Simulation summary

Crystal  Space group  Case  Theory  Remark  Result  experiment
LiNbO3-type MgTiO3  R3c, #161  -  r2SCAN  -  mean atomic volume 10 Å³ per atom  MgTiO3 (R-3): volume 10.25 Å³/atom (diffraction)
tetragonal AgAlTe2  P-4m2, #115  -  SG4  -  Debye temperature (elastic) 180.8 K  -
hexagonal Sc2SbBi  P6_3/mmc, #194  +0.5% (0001) biaxial strain  PBEsol  without LO-TO splitting  maximum zone-center phonon frequency (no LO-TO splitting) 245 cm-1  -
trigonal YPd2AgGa2  P-3m1, #164  -  PBEsol  -  mean atomic volume 17 Å³ per atom  -